## Cu2Sc2Se2TeS in No. 1, at the lattice parameters of Cu2Al2Se2TeS
PBEsol results
hole effective mass (harmonic mean over directions): 0.981 m0

## L12 VCo3, (111) in-plane biaxial strain of +3%, no out-of-plane cell relaxation
MEAM (force field) results
strain energy: 24.45 meV per atom
mean in-plane normal stress in the tension-positive convention: 10.83 GPa

## Ta2Nb2Ir5 in Immm
SCAN+rVV10 results
remark: doubtful: it includes the strain energy of another functional's geometry
formation energy: -0.6 eV atom⁻¹

## Y3GaSe2 in No. 71
MGGAC results
calculated band gap: 0.0 eV

## YTiF6 in No. 225, (110) in-plane biaxial strain of +1%, no out-of-plane cell relaxation
PBEsol results
magnetization M: 0.1 μB/atom

## Ag5Cu3 in Amm2, -0.8% uniaxial strain along [010]
PBEsol results
remark: doubtful
strain energy: 0.364 meV per atom

## Cs2NiH4 in No. 139
HSE06 results
calculated band gap: 2.8 eV

## Cr2Ir in No. 227, (001)-plane biaxial strain: -0.5%
PET-OMAD-S (machine-learned potential) results
strain energy: 0.833 meV per atom
mean in-plane normal stress in the tension-positive convention: -2.181 GPa

## auric iodide (AuI3) in No. 14
rev-vdW-DF2 results
crystallographic density D_x: 6.340 g/cm3
average nearest-neighbor distance: 2.667 Å
length of lattice vector a: 7.068 Å
b lattice parameter: 13.52 Å
c-axis lattice parameter: 7.087 Å
angle between the a and c axes of the conventional cell: 116.7 °

## K5AgAs2 in No. 166, at the lattice parameters of Rb5AgAs2
PET-OMat-S+D3(BJ) (machine-learned potential) results
K_0: 11 GPa

## carbon diselenide (CSe2) in No. 136, P = 0.5 GPa
HSE06+D3 results
wavenumber of the lowest-lying optical phonon at the Brillouin zone centre (negative if imaginary): 26.46 1/cm

## Bi2Sb2STe5 in No. 10, (001)-plane biaxial strain: +1.5%
HSE06+D3 results
length of lattice vector a: 7.468 Å
b lattice parameter: 4.317 Å
c-axis lattice parameter: 10.33 Å
crystallographic density D_x: 6.841 g/cm3
average nearest-neighbor distance: 3.007 Å
distance from bismuth to the closest atom in its first coordination shell: 3.036 Å

## Al6Si5 in No. 167, [0001] axis strained uniaxially by +2%
HSE06 results
calculated band gap: 0.9 eV

## Li2ScMnSe4 in P2/m
r²SCAN results
near-Fermi-level density of states (DOS, window half-width ≈ 0.2 eV): 0.228 states/eV per atom
spin polarization near the Fermi level: 99.42 %
maximum atom-resolved spin moment: 4.033 μB

## C14H16Cl2N2O6 in No. 2
r2SCAN+D3(BJ) results
remark: doubtful
b lattice parameter: 7.180 Å
expt.: a = 4.966, b = 7.477, c = 11.845 Å (single crystal, 180 K, single-crystal X-ray diffraction, on the paper's own axes)

## Cs2WO3 in No. 190
GW (G₀W₀@r2SCAN) results
calculated lowest direct bandgap: 4.933 eV

## Pt2Ir3Al5 in No. 123
PBEsol results
near-Fermi-level density of states (DOS, window half-width ≈ 0.2 eV): 0.217 states/eV per atom

## Al5InP2As4 in No. 156, [1-100] axis strained uniaxially by +1%
r²SCAN results
hole effective mass (harmonic mean over directions): 0.319 m0
strain energy: 0.821 meV per atom
σ (uniaxial, tension positive): 1.157 GPa

## MnIrCoAl in No. 129, [001] axis strained uniaxially by +0.8%
PBEsol results
remark: doubtful
MAE per atom (> 0 for easy axis): 0.308 meV per atom
uniaxial magnetocrystalline anisotropy constant K_u (positive for easy axis): 3.946 MJ/m³

## Ti2MoIr2CoAl2 in No. 115
PBEsol+SOC results
near-Fermi-level density of states (DOS, window half-width ≈ 0.2 eV): 0.746 states/eV per atom
maximum atom-resolved spin moment: 0.478 μB
highest atom-resolved orbital moment m_L in absolute value: 0.002 μB

## Sb2Si3S9 in No. 176, (0001)-plane biaxial strain: +2%
GLLB-SC results
hole effective mass (harmonic mean over directions): 2.355 m0

## Ni2PdSn4 in No. 166
r²SCAN results
formation energy: -0.3 eV atom⁻¹

## Cu2CoAl4 in No. 123
PBEsol results
near-Fermi-level density of states (DOS, window half-width ≈ 0.2 eV): 0.413 states/eV per atom
Voigt–Reuss–Hill shear modulus: 69.14 GPa
Young's modulus (Voigt–Reuss–Hill average): 176.5 GPa
C11: 244.0 GPa
C12: 43.13 GPa
C13: 101.3 GPa

## HfVF6 in Fm-3m
WC results
volume per atom: 16 Å3/atom
expt.: volume = 16.25 Å³/atom (diffraction)